With WC, we obtain for GeTe2 [P-3m1] a volume of 27.2 Å³/atom.

Calculations on monoclinic AlNbO4 [C2/m] with r2SCAN meta-GGA yield a volume of 11.8 Å³/atom.

Calculations on triclinic Y4Al3GaO12 (yttrium aluminum gallium oxide) [P-1] with MACE-MPA-0+D3(BJ) (machine-learned potential) yield a volume of 10.5 Å³/atom.

In experiments on YVO4 (I41/amd), the volume is 13.28 Å³/atom (diffraction). With SG4, we obtain for YVO4 [I41/amd] a volume of 13.2 Å³/atom.

With HSE06 hybrid DFT, we obtain for Au2HgSiS3Te [Cm] (+2.25% biaxial strain in the (001) plane) a volume of 27.1 Å³/atom.

With PET-MAD-S 1.6 (machine-learned potential), we obtain for orthorhombic intermetallic TaTiRu3 [Cmcm] a volume of 15.0 Å³/atom.

With r2SCAN meta-GGA, we obtain for monoclinic Sn4Si3Ge3 [Cm] a volume of 26.3 Å³/atom.

With rVV10, we obtain for ScAs3Se2Te4 [R3m] a volume of 27.8 Å³/atom.

Calculations on SrSc2O4 [Pnma] with r²SCAN+D3(BJ)-ATM yield a volume of 12.4 Å³/atom.

With PET-OMat-S (machine-learned potential), we obtain for orthorhombic scandium sesquiselenide [Immm] (-0.5% strain applied along the [010] axis) a volume of 24.7 Å³/atom.

As measured, GaF3 (R-3c) has a volume of 11.77 Å³/atom (293 K, diffraction). Calculations on rhombohedral gallium(III) fluoride [R-3c] with DFT (PBEsol) yield a volume of 11.8 Å³/atom.

Calculations on rhombohedral CdMn2ZrO6 (cadmium manganese zirconium oxide) [R3] with MACE-MPA-0 (machine-learned potential) yield a volume of 12.1 Å³/atom.

As measured, unstrained RuO2 (P42/mnm) has a volume of 10.45 Å³/atom (diffraction). With DFT (PBEsol), we obtain for tetragonal ruthenia [P4_2/mnm] (ε_biax = +1% in the (110) plane) a volume of 10.4 Å³/atom.

When MnTe (P63/mmc) is measured, the volume is 26.62 Å³/atom (diffraction). Calculations on wurtzite manganese monotelluride with r²SCAN+rVV10 (remark: not the ground state) yield a volume of 31.9 Å³/atom.

With DFT (PBEsol), we obtain for TlScF6 [R-3] (at 10 GPa) a volume of 12.3 Å³/atom.

Calculations on cubic gallium antimonate [F-43m] with TM yield a volume of 25.3 Å³/atom.

With sX-LDA, we obtain for trigonal InGa3P3Sb [P3m1] a volume of 23.2 Å³/atom.

Calculations on orthorhombic Sc3GaN4 (scandium gallium nitride) [Cmmm] (ε_biax = -1% in the (010) plane) with r2SCAN meta-GGA yield a volume of 10.9 Å³/atom.

Calculations on Ba2SrMg2As4 [C2/m] with r2SCAN meta-GGA yield a volume of 28.6 Å³/atom.

Calculations on orthorhombic GaAlAsSb [Pmm2] with r2SCAN meta-GGA yield a volume of 25.9 Å³/atom.

Calculations on rhombohedral Ga2SeTe2 [R-3m] with optPBE-vdW yield a volume of 26.4 Å³/atom.

Calculations on tetragonal Ga4AlP5 (gallium aluminum phosphide) [I-4] with DFT (PBEsol) yield a volume of 20.2 Å³/atom.

Calculations on hexagonal intermetallic Mn5Fe [P-62m] with HISS yield a volume of 9.8 Å³/atom.

With HSE06 hybrid DFT, we obtain for orthorhombic intermetallic Ta3NbRh4In2 [Amm2] (ε_biax = -0.8% in the (010) plane) a volume of 16.7 Å³/atom.